Calculated properties

cadmium chloride (CdCl2) (P-3m1, trigonal), temperature: 300 | r2SCAN+rVV10 | phonon thermal conductivity along the c axis at 300 K from r2SCAN Boltzmann transport calculations: 0.87 W m⁻¹ K⁻¹
AuScO2 (R-3m), temperature: 300 | DFT (r2SCAN) | phonon thermal conductivity along the c axis at 300 K from r2SCAN Boltzmann transport calculations: 22.42 W m⁻¹ K⁻¹
CsZr4O4(AsO4)3 (P-42m, tetragonal), temperature: 300 | DFT (r2SCAN) | phonon thermal conductivity along the c axis at 300 K from r2SCAN Boltzmann transport calculations: 1.50 W m⁻¹ K⁻¹
Zn2SbI (I-42d), temperature: 300 | r2SCAN+rVV10 | phonon thermal conductivity along the c axis at 300 K from r2SCAN Boltzmann transport calculations: 0.84 W m⁻¹ K⁻¹
TlCuZrS3 (Cmcm, orthorhombic), temperature: 300 | DFT (r2SCAN) | phonon thermal conductivity along the c axis at 300 K from r2SCAN Boltzmann transport calculations: 1.98 W m⁻¹ K⁻¹
silicon ditelluride (SiTe2) (P21/c, monoclinic), temperature: 300 | r2SCAN+rVV10 | phonon thermal conductivity along the c axis at 300 K from r2SCAN Boltzmann transport calculations: 1.97 W m⁻¹ K⁻¹
ScSbTe3 (R3m, rhombohedral), temperature: 300 | r2SCAN+rVV10 | phonon thermal conductivity along the c axis at 300 K from r2SCAN Boltzmann transport calculations: 1.21 W m⁻¹ K⁻¹
ThNiSn (F-43m, cubic), temperature: 300 | DFT (r2SCAN) | phonon thermal conductivity along the c axis at 300 K from r2SCAN Boltzmann transport calculations: 6.58 W m⁻¹ K⁻¹
MgSb2 (I4122, tetragonal), temperature: 300 | r2SCAN+rVV10 | phonon thermal conductivity along the c axis at 300 K from r2SCAN Boltzmann transport calculations: 4.25 W m⁻¹ K⁻¹
zinc titanium nitride (ZnTiN2) (P-4m2, tetragonal), temperature: 300, grain: 20 | DFT (r2SCAN) | phonon thermal conductivity along the c axis at 300 K from r2SCAN Boltzmann transport calculations: 29.33 W m⁻¹ K⁻¹
ZnPt4S5 (I-4m2, tetragonal), temperature: 300 | DFT (r2SCAN) | phonon thermal conductivity along the c axis at 300 K from r2SCAN Boltzmann transport calculations: 19.57 W m⁻¹ K⁻¹
BaMg4SnSb2 (R-3m, rhombohedral), temperature: 300 | DFT (r2SCAN) | phonon thermal conductivity along the c axis at 300 K from r2SCAN Boltzmann transport calculations: 4.51 W m⁻¹ K⁻¹
Cs2AgNbTe4 (P-1, triclinic), temperature: 300 | r2SCAN+rVV10 | phonon thermal conductivity along the c axis at 300 K from r2SCAN Boltzmann transport calculations: 0.28 W m⁻¹ K⁻¹
BaCdPbP2 (R-3m, rhombohedral), temperature: 300 | r2SCAN+rVV10 | phonon thermal conductivity along the c axis at 300 K from r2SCAN Boltzmann transport calculations: 1.29 W m⁻¹ K⁻¹
In4TeSe2 (Pnnm, orthorhombic), temperature: 300 | r2SCAN+rVV10 | phonon thermal conductivity along the c axis at 300 K from r2SCAN Boltzmann transport calculations: 0.69 W m⁻¹ K⁻¹
columbite-type tin dioxide, temperature: 300 | DFT (r2SCAN) | phonon thermal conductivity along the c axis at 300 K from r2SCAN Boltzmann transport calculations: 31.25 W m⁻¹ K⁻¹; vs experiment: SnO2 (P42/mnm): thermal conductivity = 98 W/(m K) (along c, 300 K)
AcCdPO (P4/nmm, tetragonal), temperature: 300 | DFT (r2SCAN) | phonon thermal conductivity along the c axis at 300 K from r2SCAN Boltzmann transport calculations: 2.65 W m⁻¹ K⁻¹
MgCdS2 (P3m1, trigonal), temperature: 300 | r2SCAN+rVV10 | phonon thermal conductivity along the c axis at 300 K from r2SCAN Boltzmann transport calculations: 3.13 W m⁻¹ K⁻¹
AlBN2 (I-42d, tetragonal), temperature: 300, grain: 20 | DFT (r2SCAN) | phonon thermal conductivity along the c axis at 300 K from r2SCAN Boltzmann transport calculations: 99.38 W m⁻¹ K⁻¹
AlTi3Si3O12N (R3, rhombohedral), temperature: 300 | DFT (r2SCAN) | phonon thermal conductivity along the c axis at 300 K from r2SCAN Boltzmann transport calculations: 9.97 W m⁻¹ K⁻¹
barium metasilicate (BaSiO3) (P-1, triclinic), temperature: 300 | DFT (r2SCAN) | phonon thermal conductivity along the c axis at 300 K from r2SCAN Boltzmann transport calculations: 1.15 W m⁻¹ K⁻¹
Ag2MgSnTe4 (I-4, tetragonal), temperature: 300 | DFT (r2SCAN) | phonon thermal conductivity along the c axis at 300 K from r2SCAN Boltzmann transport calculations: 1.23 W m⁻¹ K⁻¹
ZnSb2 (P21/c, monoclinic), temperature: 300 | r2SCAN+rVV10 | phonon thermal conductivity along the c axis at 300 K from r2SCAN Boltzmann transport calculations: 8.72 W m⁻¹ K⁻¹
Zn2SeS (P-4m2, tetragonal), temperature: 300 | DFT (r2SCAN) | phonon thermal conductivity along the c axis at 300 K from r2SCAN Boltzmann transport calculations: 17.04 W m⁻¹ K⁻¹